Computed values

Calculations on V2TaC (space group C222_1, orthorhombic) with DFT-r2SCAN yield a formation energy per atom of -0.41 eV atom⁻¹.
With DFT-r2SCAN, we obtain for InAuCa (space group Pnma, orthorhombic) a formation energy per atom of -0.77 eV atom⁻¹.
With DFT-r2SCAN, we obtain for CoIn3 (space group P42/mnm) a formation energy per atom of -0.01 eV atom⁻¹.
Calculations on Sn2Sc6O (space group P-3m1, trigonal) with DFT-r2SCAN yield a formation energy per atom of -1.16 eV atom⁻¹.
Calculations on theta-aluminium trifluoride with DFT-r2SCAN yield a formation energy per atom of -3.85 eV atom⁻¹. In experiments on AlF3 (hexagonal, R-3c), the formation enthalpy is -1504.1 kJ/mol (298 K).
With DFT-r2SCAN, we obtain for AlSiCN (space group P3m1, trigonal) a formation energy per atom of -0.46 eV atom⁻¹.
With r2SCAN+rVV10, we obtain for Sc3Te4 (space group R3m) a formation energy per atom of -1.37 eV atom⁻¹.
Calculations on indium orthophosphate (InPO4) (space group P6_222, hexagonal) with DFT-r2SCAN yield a formation energy per atom of -2.08 eV atom⁻¹.
Calculations on ScCuSeS (space group C2/m, monoclinic) with DFT-r2SCAN yield a formation energy per atom of -1.39 eV atom⁻¹.
With DFT-r2SCAN, we obtain for chalcopyrite cadmium silicon diarsenide a formation energy per atom of -0.20 eV atom⁻¹. In experiments on it, the formation enthalpy is -0.193 eV/atom.
With DFT-r2SCAN, we obtain for CuAl2-type dimolybdenum boride a formation energy per atom of -0.33 eV atom⁻¹. In experiments on it, the formation enthalpy is -106.8 kJ/mol (tetragonal).
Calculations on InZr2N (space group P6_3/mmc, hexagonal) with DFT-r2SCAN yield a formation energy per atom of -1.22 eV atom⁻¹.
With DFT-r2SCAN, we obtain for GaY3O6 (space group Cmc2_1, orthorhombic) a formation energy per atom of -3.45 eV atom⁻¹.
With DFT-r2SCAN, we obtain for GaRhZr (space group P-62m, hexagonal) a formation energy per atom of -0.90 eV atom⁻¹.
With DFT-r2SCAN, we obtain for β′-RuTa a formation energy per atom of -0.35 eV atom⁻¹.
Calculations on WSrN3 (space group P1, triclinic) with DFT-r2SCAN yield a formation energy per atom of -0.82 eV atom⁻¹.
Calculations on Mn3N (space group P6_322, hexagonal) with DFT-r2SCAN yield a formation energy per atom of -0.34 eV atom⁻¹. In the lab, Mn3N (phase not stated) shows a formation enthalpy of -31.2 kcal/mol (298 K).
With r2SCAN+rVV10, we obtain for chalcopyrite magnesium silicon arsenide (space group I-42d, tetragonal) a formation energy per atom of -0.41 eV atom⁻¹.
With DFT-r2SCAN, we obtain for AlY3O6 (space group Cmc2_1, orthorhombic) a formation energy per atom of -3.74 eV atom⁻¹.
Calculations on K2NiF4-type ZrBa2O4 with DFT-r2SCAN yield a formation energy per atom of -3.38 eV atom⁻¹.
With DFT-r2SCAN, we obtain for Y3Zr2N4 (space group C2/m) a formation energy per atom of -1.73 eV atom⁻¹.
With DFT-r2SCAN, we obtain for PdMoZr2 (space group Fm-3m, cubic) a formation energy per atom of -0.35 eV atom⁻¹.
With DFT-r2SCAN, we obtain for In5Co2Zr4 (space group P2/m, monoclinic) a formation energy per atom of -0.40 eV atom⁻¹.
Calculations on Ga2Ti6H (space group Fm-3m, cubic) with DFT-r2SCAN yield a formation energy per atom of -0.41 eV atom⁻¹.
With DFT-r2SCAN, we obtain for L12 yttrium trialuminide a formation energy per atom of -0.44 eV atom⁻¹. As measured, YAl3 (P63/mmc) has a formation enthalpy of -185.6 kJ/mol, or -0.4809 eV/atom (Calvet calorimetry).
Calculations on Mg3BaGeAs (space group C2/m, monoclinic) (ISPIN = 1) with DFT-r2SCAN yield a formation energy per atom of -0.61 eV atom⁻¹.
With DFT-r2SCAN, we obtain for dichromium boride (Cr2B) (space group Fddd, orthorhombic) a formation energy per atom of -0.22 eV atom⁻¹.
With DFT-r2SCAN, we obtain for AlTiN2 (space group P4/mmm) a formation energy per atom of -1.52 eV atom⁻¹.
With r2SCAN+rVV10, we obtain for Sr3MgO (space group Pm-3m) a formation energy per atom of -1.18 eV atom⁻¹.
Calculations on ordered Mg0.75Zn0.25Te (space group P-43m, cubic) with DFT-r2SCAN yield a formation energy per atom of -0.92 eV atom⁻¹.
With DFT-r2SCAN, we obtain for 2H-copper aluminum dioxide a formation energy per atom of -2.29 eV atom⁻¹.
Calculations on α-Ga4GeO8 with DFT-r2SCAN yield a formation energy per atom of -2.02 eV atom⁻¹.